## tetragonal PbTiO3 (space group P4mm)
PBEsol results
cell volume per atom: 12.6 Å³/atom
expt.: volume = 12.67 Å³/atom (158 K, diffraction)

## AgSrSeF (space group P4/nmm)
PBE results
cell volume per atom: 20.7 Å³/atom

## LiS (space group P63/mmc)
PBE results
cell volume per atom: 16.5 Å³/atom

## NiZr2 (space group I4/mcm)
r2SCAN results
cell volume per atom: 18.3 Å³/atom
expt.: volume = 18.47 Å³/atom (diffraction)

## TiAl2 (space group P21/m)
MACE-MPA-0 (machine-learned potential) results
cell volume per atom: 15.9 Å³/atom
expt.: TiAl2 (Cmmm): volume = 16.09 Å³/atom (diffraction)

## ZrTi2 (space group P-6m2)
PBEsol results
cell volume per atom: 18.2 Å³/atom

## Cd2ZnS2Se (space group Imm2)
PET-OMAD-S (machine-learned potential) results
cell volume per atom: 23.8 Å³/atom

## ScNi6C2Te2 (space group Pm)
LDA results
cell volume per atom: 13.8 Å³/atom

## Rb2ClF (space group P4/mmm)
LAK results
cell volume per atom: 30.0 Å³/atom

## InMo3Se3 (space group P63/m)
PBEsol results
cell volume per atom: 21.2 Å³/atom

## GaAl4In3As8 (space group Amm2)
PET-OMAD-S (machine-learned potential) results
cell volume per atom: 24.7 Å³/atom

## Ge5Si (space group Imm2)
PET-MAD-S 1.6 (machine-learned potential) results
cell volume per atom: 22.4 Å³/atom

## Li2S3 (space group Cmc21)
PBEsol results
cell volume per atom: 18.2 Å³/atom

## In8P6AsSb (space group Cm)
GFN1-xTB (tight binding) results
cell volume per atom: 27.6 Å³/atom

## NiCu3 (space group Pm-3m)
MACE-MPA-0 (machine-learned potential) results
cell volume per atom: 11.7 Å³/atom

## SnPbTe2 (space group P4/mmm)
r2SCAN results
cell volume per atom: 33.7 Å³/atom

## NbSb2O7F (space group Cmmm)
PBE results
cell volume per atom: 12.5 Å³/atom

## Ti3ZrO8 (space group I-42m)
SevenNet-0 (machine-learned potential) results
cell volume per atom: 10.6 Å³/atom

## cubic AlN (space group F-43m)
PBE results
cell volume per atom: 10.6 Å³/atom
expt.: AlN (P63mc): volume = 10.43 Å³/atom (diffraction)

## TiHfO4 (space group P21/m)
PBE results
cell volume per atom: 11.9 Å³/atom

## YMn6Sn4Ge2 (space group P6/mmm)
MACE-MPA-0 (machine-learned potential) results
cell volume per atom: 17.0 Å³/atom

## ZnMgSSe (space group P3m1)
PET-OMat-S (machine-learned potential) results
cell volume per atom: 23.4 Å³/atom

## Ge4Si (space group Imm2)
r2SCAN results
cell volume per atom: 22.2 Å³/atom

## HfSnSO3 (space group Cm)
SevenNet-l3i5 (machine-learned potential) results
cell volume per atom: 14.8 Å³/atom

## Ga3InAs4 (space group Cm)
PBE results
cell volume per atom: 25.2 Å³/atom

## GeSi3C3Sn (space group Pmm2)
LDA results
cell volume per atom: 13.4 Å³/atom

## Al3P2As (space group Imm2)
CHGNet 0.3.0 (machine-learned potential) results
cell volume per atom: 21.6 Å³/atom

## B2NAs (space group R3m)
PBEsol results
cell volume per atom: 9.7 Å³/atom

## anatase TiO2 (space group I41/amd)
MACE-MPA-0+D3(BJ) (machine-learned potential) results
cell volume per atom: 11.6 Å³/atom
expt.: volume = 11.17 Å³/atom (diffraction)

## SnCd4SiO8 (space group C2/m)
SevenNet-0 (machine-learned potential) results
cell volume per atom: 13.5 Å³/atom

## InAlSc2N4 (space group Pmmm)
LDA results
cell volume per atom: 10.6 Å³/atom

## InAgSeS (space group I212121)
PBE results
cell volume per atom: 27.0 Å³/atom